Calculated properties

K3Dy2BiTe6 in C2/m / HSE06 hybrid DFT (remark: 4f levels left out) / computed energy gap including spin-orbit interaction: 1.93 eV / computed lowest direct energy gap with spin–orbit effects: 1.95 eV
O4SnV in No. 109 / GW (G0W0@r2SCAN) / computed energy gap including spin-orbit interaction: 1.40 eV
BiCl6Er in No. 5 / HSE06 hybrid DFT (remark: 4f levels left out) / computed energy gap including spin-orbit interaction: 3.90 eV / computed lowest direct energy gap with spin–orbit effects: 3.97 eV
TaTe2 in R3m / r2SCAN+rVV10 / computed energy gap including spin-orbit interaction: 0.00 eV; vs measured: TaTe2 (C2/m): band gap 0 eV (metallic, no gap)
Br6HoRbTl2 in No. 146 / HSE06 hybrid DFT (remark: 4f levels left out) / computed energy gap including spin-orbit interaction: 4.36 eV / computed lowest direct energy gap with spin–orbit effects: 4.48 eV
F8Li2PuY in No. 82 / r2SCAN meta-GGA / computed energy gap including spin-orbit interaction: 0.85 eV
Ba2ZnTeO6 in R-3m / GW (G0W0@r2SCAN) / computed energy gap including spin-orbit interaction: 4.47 eV; vs measured: band gap 3.52 eV (12-layer polytype, powder, UV-visible absorption)
Bi2K3TbTe6 in No. 12 / r2SCAN+rVV10 (remark: 4f levels left out) / computed energy gap including spin-orbit interaction: 1.29 eV / computed lowest direct energy gap with spin–orbit effects: 1.47 eV
Bi2DyS6Tl3 in No. 12 / r2SCAN+rVV10 (remark: 4f levels left out) / computed energy gap including spin-orbit interaction: 0.84 eV / computed lowest direct energy gap with spin–orbit effects: 1.25 eV
AgCl6Np in No. 148 / r2SCAN+rVV10 / computed energy gap including spin-orbit interaction: 0.35 eV
BaLa2Pt in No. 160 / r2SCAN meta-GGA / computed energy gap including spin-orbit interaction: 0.00 eV
Cl4Cs2F2Ir in No. 12 / r2SCAN+rVV10 / computed energy gap including spin-orbit interaction: 0.64 eV
Bi2PrRb3Se6 in No. 12 / HSE06 hybrid DFT (remark: 4f levels left out) / computed energy gap including spin-orbit interaction: 2.00 eV / computed lowest direct energy gap with spin–orbit effects: 2.04 eV
BiCs3Nd2Se6 in No. 12 / HSE06 hybrid DFT (remark: 4f levels left out) / computed energy gap including spin-orbit interaction: 2.68 eV / computed lowest direct energy gap with spin–orbit effects: 2.73 eV
BiPtY4 in No. 11 / r2SCAN meta-GGA / computed energy gap including spin-orbit interaction: 0.00 eV
Br6NdPbTl in No. 163 / HSE06 hybrid DFT (remark: 4f levels left out) / computed energy gap including spin-orbit interaction: 3.59 eV / computed lowest direct energy gap with spin–orbit effects: 3.59 eV
Cl6LiPuRb in No. 163 / r2SCAN+rVV10 / computed energy gap including spin-orbit interaction: 1.09 eV
ordered Mg0.125Cd0.875O in No. 156 / GW (G0W0@r2SCAN) / computed energy gap including spin-orbit interaction: 1.53 eV
Ca3CoIrO6 in No. 167 / r2SCAN meta-GGA / computed energy gap including spin-orbit interaction: 0.42 eV
CeNa3Sb2Te6 in No. 12 / r2SCAN+rVV10 / computed energy gap including spin-orbit interaction: 0.95 eV
FeIrO6Zn2 in No. 14 / r2SCAN+U / computed energy gap including spin-orbit interaction: 0.11 eV
IrO7Pb3 in No. 63 / r2SCAN meta-GGA / computed energy gap including spin-orbit interaction: 0.07 eV